Formula & Symmetry & System & Method & Remark & Cell volume per atom [A^3/atom] & expt. \\
\hline
Ba3ZrTi2O9 & P4mm & - & PBEsol & - & 13.3 & - \\
hexagonal intermetallic KCo$_2$Ga$_9$ & P6/mmm & - & MACE-MPA-0 (machine-learned potential) & - & 18.0 & - \\
rhombohedral lanthanum scandium aluminum oxide (La$_2$ScAlO$_6$) & R$\bar{3}$ & (0001) biaxial strain, ε = +2% & PBEsol & - & 12.2 & - \\
rhombohedral PI$_3$ & R$\bar{3}$ & under 8 GPa & CHGNet 0.3.0+D3(BJ) (machine-learned potential) & - & 26.8 & - \\
orthorhombic CaCO$_3$ & Pnma & (001) biaxial strain, ε = +0.8% & PBE & - & 13.0 & unstrained CaCO3 (Pnma): volume 11.35 Å³/atom (diffraction) \\
rhombohedral lithium tantalum niobium oxide (Li$_2$TaNbO$_6$) & R3 & - & r2SCAN & - & 11.2 & - \\
rhombohedral KH$_3$F$_4$ & R$\bar{3}$c & +1.5% axial strain in the [1$\bar{1}$00] direction & LDA & doubtful: it relaxed to a cell whose proportions differ from the given one's by over 8% & 10.2 & unstrained KH3F4 (R-3c): volume 11.86 Å³/atom (diffraction) \\
orthorhombic NaH$_2$AlCO$_5$ & Imma & -1% axial strain in the [001] direction & PET-OMat-S (machine-learned potential) & - & 10.1 & unstrained NaH2AlCO5 (Imma): volume 9.84 Å³/atom (diffraction) \\
cubic Cr & Im$\bar{3}$m & - & CHGNet 0.3.0 (machine-learned potential) & - & 11.7 & volume 11.99 Å³/atom (diffraction) \\
monoclinic PbSe$_2$O$_5$ & P2$_1$/c & -1.5% axial strain in the [010] direction & MACE-MPA-0 (machine-learned potential) & - & 17.6 & unstrained PbSe2O5 (P21/c): volume 15.58 Å³/atom (295 K, diffraction) \\
tetragonal intermetallic FeAu$_2$Ni & P4/mmm & - & PBE & not the ground state & 14.9 & - \\
trigonal Hg$_3$S$_2$Te & P3m1 & - & LDA & - & 26.7 & - \\